Simulation summary

r2SCAN+U predicts that spinel LiV2O4 has a crystallographic density Dx of 4.11 g cm⁻³, an energy above the lowest-energy combination of other phases of 24 meV atom⁻¹ and a density of states at the Fermi level of 0.07 per eV per atom.
r²SCAN predicts that Na3Tl2OsO6 (C2/m) has a magnetization M of 0.08 μB per atom.
r²SCAN gives La10Bi5I2 (Cm) a V/N of 33.4 A^3/atom.
In experiments on Ni3(BO3)2 (Pnnm), the volume is 9.07 Å³/atom (diffraction). r2SCAN+U gives Ni3(BO3)2 (Pnnm) a V/N of 9.1 A^3/atom.
r²SCAN predicts that NaRu2Ge2 (I4/mmm) has a computed Eg of 0.00 eV.
r²SCAN predicts that GdPtAl2 (Cmcm) has an enthalpy of formation of -1.03 eV atom⁻¹.
r²SCAN gives LiInTiO4 (Imma) a magnetization M of 0.00 μB per atom.
r2SCANh gives Be5B12 (R3m) a computed smallest direct gap of 0.49 eV and a crystallographic density Dx of 2.27 g cm⁻³.